Calculated properties

In2S2SeSi (P-1, #2), atomically thin sheet, thickness 1 layer by SCAN → EA 2.91 eV
SnGeSiO6 (P312), (11-20) surface, 9.6 Å film by DFT (PBEsol) → surface energy σ 1.53 J/m²
AlTa6W5 (Immm, #71) by r2SCAN+rVV10 → density of states N(E) averaged over approximately EF ± 0.4 eV 0.655 states/eV per atom
NbS8Zr3 (R-3m, #166), atomically thin sheet, thickness 1 layer by rVV10 → WF 5.54 eV
johachidolite AlB3CaO7, cadmium-for-aluminum substitution (Cd_{Al}), 1 in every 4 substituted by optB88-vdW → calculated largest gap near EF 4.588 eV, calculated energy of the lowest unoccupied state relative to the highest occupied state 0.230 eV
Br4F2Rb2V (I4/mmm, #139) by DFT (r2SCAN) → directional harmonic mean hole mass ⟨1/mh*⟩⁻¹ 4.162 m0, max. atomic spin moment ms 0.984 μ_B
wolframite-type indium orthovanadate (P2/c, #13), zinc-for-vanadium substitution (Zn_{V}), 1 in every 4 substituted by DFT (r2SCAN) → net spin magnetisation per cell 3 μ_B, max. atomic spin moment ms 0.795 μ_B
BiCsMg (P4/nmm, #129) by DFT (PBEsol) (remark: without LO-TO splitting) → highest optical phonon frequency at Γ 237 1/cm
MgNi2Zr (Amm2, #38), (010) surface plane, thickness t = 8.4 Å by DFT (PBEsol) → surface energy σ 1.80 J/m²
CoRu8 (C2/m) by vdW-DF2 → calculated VBM–CBM gap 0.00 eV
La2PtAs2 (P63/mmc), (10-10) surface, 7.5 Å film by DFT (PBEsol) → surface energy σ 1.33 J/m²
Al8Ir3Pt2Rh3 (Fmm2, #42) by DFT (PBEsol) → density of states N(E) averaged over approximately EF ± 0.4 eV 0.267 states/eV per atom, Γ-point frequency of the computational cell's topmost phonon branch 342.8 1/cm, ΔE_mix vs. Pmmm Rh3PtAl4 and Pmmm Ir3PtAl4 1.205 meV per atom
niobium(IV) selenide (NbSe2) (P-6m2, #187), tin-for-selenium substitution (Sn_{Se}) (site 4 of 4), 1 in every 24 substituted by GFN1-xTB (tight binding) → density of states N(E) averaged over approximately EF ± 0.4 eV 1.157 states/eV per atom
AgS8Sc5 (F-43m, #216) by PET-OMat-S (machine-learned potential) → volume 22.3 Å^3/atom
TiNiSi-type AlPdY, neutral nitrogen interstitial (N_{i}), 24-atom supercell by AM05 → density of states N(E) averaged over approximately EF ± 0.4 eV 0.494 states/eV per atom
rock-salt titanium(III) nitride (Fm-3m, #225) by vdW-DF-cx → volume 9.4 Å^3/atom [experiment: volume = 9.49 Å³/atom (diffraction)]